Simulation summary

compound & space group & system & method & remark & result & lab value \\
\hline
D022 titanium trialuminide & I4/mmm & - & GGA-PBE & - & E$_{form}$ -0.40 eV/atom & formation enthalpy -145.2 kJ/mol (from fcc Al and alpha-Ti) \\
ThRu2Ge2 & I4/mmm & +1.6% uniaxial strain along [110] & r²SCAN & - & DOS near E$_F$ (about ±0.2 eV) 0.431 states/eV per atom; strain energy per atom 3.567 meV per atom; σ$_{uniaxial}$ (tensile > 0) 3.939 GPa & - \\
trigonal ordered In$_{0.5}$Sc$_{0.5}$N & P3m1 & - & GGA-PBEsol & - & B$_0$ 139 GPa & - \\
orthorhombic NbTiV$_2$Si$_4$ & Pmmm & - & r²SCAN & doubtful: it includes the strain energy of another functional's geometry & E$_{form}$ -0.36 eV/atom & - \\
PtTaVS$_6$ & - & two-dimensional crystal & DFT-LDA & - & DOS near E$_F$ (about ±0.2 eV) 0.576 states/eV per atom; spin polarization around the Fermi energy 87.07 %; maximum local spin moment 1.278 μB & - \\
GeSiC2 & R3m & - & PET-OMat-S (machine-learned potential) & - & frequency of the lowest Γ-point optical mode (negative values denote imaginary frequencies) 204.1 cm^-1 & - \\
rhombohedral ordered Ca$_4$Zn$_{0.5}$Cd$_{0.5}$O$_5$ & R$\bar{3}$m & - & GGA-PBE & - & E$_{form}$ -2.60 eV/atom & - \\
trigonal ordered ZnS$_{0.5}$Se$_{0.5}$ & P3m1 & - & LAK & doubtful: it includes the strain energy of another functional's geometry & E$_{form}$ -0.98 eV/atom & - \\
trigonal YGe$_2$InTe$_5$ & P3m1 & -3% biaxial strain in the (0001) plane & rev-vdW-DF2 & - & strain energy per atom 14.35 meV per atom; mean in-plane stress σ$_∥$ (positive = tensile) -2.576 GPa & - \\
monoclinic MgSn$_5$O$_6$ & Cm & +0.8% uniaxial strain along [010] & GGA-PBE & - & V/N 18.9 Å³/atom & - \\
hexagonal TiSn & P$\bar{6}$m2 & - & GGA-PBEsol & - & DOS near E$_F$ (about ±0.4 eV) 1.335 states/eV per atom & - \\
monoclinic ordered ScTa$_{0.5}$Nb$_{0.5}$O$_4$ & P2 & -1.5% uniaxial strain along [001] & GGA-PBEsol & - & V/N 11.5 Å³/atom & - \\
orthorhombic MgCuO2 & Pmn21, #31 & - & DFT-LDA & doubtful: it includes the strain energy of another functional's geometry & E$_{form}$ -1.72 eV/atom & - \\
TaNbMo2P4 & P3m1 & +3.6% shear strain between [1-100] and [0001] & GGA-PBEsol & - & DOS near E$_F$ (about ±0.2 eV) 0.437 states/eV per atom; strain energy per atom 11.76 meV per atom; σ$_{shear}$ 6.956 GPa & - \\
orthorhombic Pd$_4$Pt$_2$Si$_3$ & Amm2 & - & PET-OMat-S (machine-learned potential) & - & V/N 14.6 Å³/atom & - \\
hexagonal Hf$_2$ZrNbN$_4$ & P$\bar{6}$m2 & - & GGA-PBEsol & - & E$_{form}$ -1.75 eV/atom & - \\
monoclinic AlB$_4$N$_3$As$_2$ & Cm & - & r2SCAN+D3(BJ) & - & calculated density 3.265 g/cc; average nearest-neighbour interatomic distance 1.589 Å; unit-cell parameter a 7.973 Å; unit cell dimension b 7.000 Å; c lattice constant 5.021 Å; conventional-cell β 108.0 deg & - \\
hexagonal manganese bismuthide & P6$_3$/mmc & at 3 GPa & GGA-PBEsol & - & V/N 20.8 Å³/atom & MnBi (P63/mmc) at ambient pressure: volume 24.50 Å³/atom (diffraction) \\
rhombohedral In$_5$Al$_2$P$_4$As$_3$ & R3m & - & GGA-PBE & - & calculated density 4.460 g/cc; average nearest-neighbour interatomic distance 2.538 Å; unit-cell parameter a 4.181 Å; c lattice constant 72.05 Å; average nearest-neighbor distance at the 4-coordinate Al site 2.496 Å & - \\
aluminium nitride & - & -4.5% biaxial strain in the (11-20) plane & GGA-PBE & - & strain energy per atom 50.99 meV per atom; mean in-plane stress σ$_∥$ (positive = tensile) -16.41 GPa & - \\
orthorhombic CoNi$_3$O$_4$ & Cmmm & +3% uniaxial strain along [001], other dimensions held & GGA-PBE & - & magnetic moment per atom 1.09 Bohr magnetons per atom & - \\
cubic Na$_3$MgYSe$_4$ & P$\bar{4}$3m & - & GGA-PBE & - & harmonic average of the effective mass of holes over crystal directions 1.278 m_e & - \\
hexagonal VTiGe$_2$ & P$\bar{6}$m2 & - & DFT-LDA & - & E$_{form}$ -0.37 eV/atom & - \\
trigonal ordered W$_{0.75}$Mo$_{0.25}$Se$_{1.25}$Te$_{0.75}$ & P3m1 & - & GLLB-SC & - & theoretical bandgap energy 0.80 eV & - \\
hexagonal K$_6$ZnSe$_4$ & P6$_3$mc & -1.5% biaxial strain in the (0001) plane & r²SCAN & doubtful & harmonic average of the effective mass of holes over crystal directions 1.342 m_e & - \\
Zn4GeSi3N8 & P-4 & +1.6% biaxial strain in the (110) plane, other dimensions held & PET-OMAD-S (machine-learned potential) & - & strain energy per atom 7.701 meV per atom; mean in-plane stress σ$_∥$ (positive = tensile) 7.089 GPa & - \\
ordered WSe$_{1.5}$S$_{0.5}$ & - & two-dimensional crystal, +3% uniaxial strain along a shortest lattice vector & WC & - & ionization energy 5.42 eV & - \\
Y3InN4 & I4/mmm & - & DFT-LDA & - & effective mass of electrons 0.26 m_e & - \\
aluminium arsenide & - & - & DFT-LDA & - & ε(0) 11.4 & static permittivity 10.1 (zincblende, 298 K) \\
rock-salt vanadium(III) nitride & Fm$\bar{3}$m & - & r²SCAN & doubtful: two programs disagree under PBEsol & Debye temperature Θ$_D$ from the average sound velocity 857.9 K & Debye temperature 420 K (B1, calorimetric, computed per mole of metal atoms only, low-temperature specific heat) \\
tetragonal MgPb & P4/mmm & +2.4% biaxial strain in the (001) plane & DFT-LDA & doubtful & frequency of the lowest Γ-point optical mode (negative values denote imaginary frequencies) 165.4 cm^-1 & - \\
NaMnSb & P4/nmm & -2% uniaxial strain along [110] & GGA-PBEsol & - & unit-cell parameter a 4.281 Å; c lattice constant 7.455 Å; calculated density 4.855 g/cc; average nearest-neighbour interatomic distance 2.836 Å; shortest Sb nearest-neighbour distance 2.681 Å; maximum first-shell bond length around antimony 2.681 Å & unstrained NaMnSb (Cu2Sb type, P4/nmm): density 4.39 g/cm³ (measured density); unstrained NaMnSb (P4/nmm): a = 4.478, c = 7.555 Å (neutron powder diffraction) \\